| Crystal | Symmetry | System | Method | Remark | Result | experiment |
|---|---|---|---|---|---|---|
| RhMn2B2 | Cmmm | +4.5% shear strain between [010] and [001] | HSE12s | - | computed band gap Eg 0.00 eV | - |
| LiBO2 | Cc | - | r2SCAN | without LO-TO splitting | top zone-centre optical mode 1497 cm^-1 | - |
| Au2IrIn3 | P4/mmm | - | r²SCAN+D3(BJ)-ATM | - | density of states within about 0.2 eV of the Fermi energy 0.340 states/eV per atom | - |
| AlInTa2 | I-4m2 | - | PBEsol | - | heat of formation 0.07 eV per atom | - |
| Sn3GeSi6 | R3m | - | r2SCAN | doubtful: the gap is so narrow that the bands may be crossed or inverted | computed direct gap Eg,dir 0.095 eV | - |
| Ni2Si | Fm-3m | - | PBEsol | - | cell volume per atom 12.1 Å³ per atom | Ni2Si (P63/mmc): volume = 10.51 Å³/atom (diffraction) |
| Ga2ZnTa | P4/mmm | - | r2SCAN | - | electrical resistivity at 300 K 22.1 μΩ-cm | - |
| SbGeSi6 | R3 | - | HSEsol+SOC | - | density of states within about 0.2 eV of the Fermi energy 0.273 states/eV per atom | - |